Computed values

When LaScTa2S8 (Cm) is calculated with DFT (r2SCAN) (remark: doubtful), the effective mass of electrons is 0.74 m₀.
We ran DFT-PBEsol on bismuth oxyselenide (I4/mmm, tetragonal) and found that its effective mass of electrons is 0.15 m₀. In experiments on it, the electron mass is 0.13 m_e (in the basal plane, Shubnikov-de Haas oscillations).
We ran DFT (r2SCAN) on BaPbHf₂O₆ (P4/mmm, tetragonal) and found that its effective mass of electrons is 0.82 m₀.
We ran DFT-PBEsol on cesium monosilicide (I4₁/acd, tetragonal) ((100) plane strained biaxially by +2.25%) and found that its effective mass of electrons is 0.51 m₀.
When Pb₂SnTiO₆ (P4mm, tetragonal) is calculated with DFT-PBE, the effective mass of electrons is 0.54 m₀.
When ordered Si₂.₅Ge₀.₅N₄ (Cc, monoclinic) (-2.4% [100] uniaxial strain, lateral dimensions fixed) is calculated with revPBE+D3(BJ), the effective mass of electrons is 0.60 m₀.
We ran DFT-PBE on ordered Mg₀.₇₅Zn₀.₂₅Se (R-3m, rhombohedral) and found that its effective mass of electrons is 0.26 m₀.
When CdHgZnTe₃ (Imm2, orthorhombic) ((001)-plane biaxial strain: +3%, cell clamped out of plane) is calculated with GLLB-SC, the effective mass of electrons is 0.03 m₀.